## In2 S1 Se1 Te1 (#8), free-standing 2D crystal, N = 2 layers
TASK results
remark: doubtful: so small a gap may close between the k-points
calculated band-gap energy: 0.09 eV

## C1 Sb2 Ta2 (#166), free-standing 2D crystal, N = 2 layers
r2SCAN+rVV10 results
calculated band-gap energy: 0.00 eV

## Ga1 Ge2 Ni2 (#59), (100) surface plane, 8.0 Å thin film
GGA-PBEsol results
calculated band-gap energy: 0.00 eV

## Co1 Cu4 Pt2 (#71), (100) surface plane, 5.3 Å thin film
r²SCAN results
calculated band-gap energy: 0.00 eV

## Be4 C1 N8 Si3 (#5)
RS-DDH results
calculated band-gap energy: 5.33 eV

## SrAg2GeS4 (I222), (001) surface, 3.8 Å film
HISS+SOC results
calculated band-gap energy: 3.34 eV
experimental value: bulk SrAg2GeS4 (tetragonal Ag2BaGeS4 type, I-42m): band gap 1.73 eV (powder, diffuse reflectance)

## MgZn2-type ScTc2
GAM results
calculated band-gap energy: 0.00 eV
experimental value: band gap 0 eV (a metal, no gap)

## Ge2BiSbTe6 (Cm)
HSE results
calculated band-gap energy: 0.00 eV

## MgRh2 (P63/mmc), (10-10) surface, 13.2 Å film
rev-vdW-DF2 results
calculated band-gap energy: 0.00 eV

## Cr2 Pd5 Pt1 (#139)
PBEsol+DMFT results
remark: not the ground state
calculated band-gap energy: 0.00 eV

## C2 Hf3 O1 (#12), (100) surface plane, 4.9 Å thin film
r²SCAN results
calculated band-gap energy: 0.00 eV

## Cl6 Cs2 Mn1 Tl1, (110) slab, ca. 8 Å thick, in the ordered crystal's own setting, outermost Cl sites occupied by F
HSE results
calculated band-gap energy: 2.33 eV

## Ba2 Cu1 Ir1 O6 (#87)
DFT-LDA results
calculated band-gap energy: 0.00 eV

## Ca2 Cu2 Ga1 (#15), (010) surface plane, 8.3 Å thin film
HSE results
calculated band-gap energy: 0.00 eV

## Ir1 Zr3 (#121), (101) surface plane, 12.5 Å thin film
HISS results
calculated band-gap energy: 0.00 eV
experimental value: bulk Ir1 Zr3 (I-42m): band gap 0 eV (a metal, no gap)

## MgCd3SeTe3 (P3m1), (11-20) surface, 4.5 Å film
HSE results
calculated band-gap energy: 3.16 eV

## Ta2MnFe (P4/mmm), (110) surface, 8.6 Å film
PBEsol+DMFT results
calculated band-gap energy: 0.00 eV

## trigonal potassium hexahydridosilicate, (11-20) surface plane, 7.9 Å thin film
r2SCAN+D4 results
calculated band-gap energy: 1.87 eV

## Mg3Au2In (Pmc21), (110) surface, 7.9 Å film
HSE results
calculated band-gap energy: 0.00 eV

## Ag7 Cu2 (#2), (100) surface plane, 9.3 Å thin film
r²SCAN results
calculated band-gap energy: 0.00 eV

## Ga1 Se1 Zr1 (#129), (100) surface plane, 9.1 Å thin film
rev-vdW-DF2 results
calculated band-gap energy: 0.00 eV

## F6 Li2 Te1 (#162)
TASK results
calculated band-gap energy: 5.42 eV

## Ag4 Au1 Ca1 Mg1 (#119)
r²SCAN results
calculated band-gap energy: 0.00 eV

## Bi1 K4 Rb2 Sb1 (#38)
HSE results
calculated band-gap energy: 0.48 eV

## N3 Ti4 (#139), (100) surface plane, 4.2 Å thin film
HSE results
calculated band-gap energy: 0.00 eV

## Ra2 Sn1 (#225), (111) surface plane, 9.8 Å thin film
r²SCAN results
calculated band-gap energy: 0.21 eV

## Hf1 Ru2 Si2 (#139), (100) surface plane, 4.0 Å thin film
HSE results
calculated band-gap energy: 0.00 eV

## Cu7 In6 (#166), (10-11) surface plane, 8.9 Å thin film
HSEsol results
calculated band-gap energy: 0.00 eV

## LaYInGa (F-43m), (110) surface, 10.5 Å film
optB88-vdW results
calculated band-gap energy: 0.00 eV

## Cd3 Hg1 S3 Se1 (#8)
HSEsol results
calculated band-gap energy: 1.29 eV

## linzhiite (iron disilicide), (101) surface plane, 11.9 Å thin film
GGA-PBEsol results
calculated band-gap energy: 0.00 eV
experimental value: bulk FeSi2 (orthorhombic β, Cmce): band gap 0.85 eV (298 K, direct)

## Cu1 Rh3 (#187), (11-20) surface plane, 6.7 Å thin film
HSE12 results
calculated band-gap energy: 0.00 eV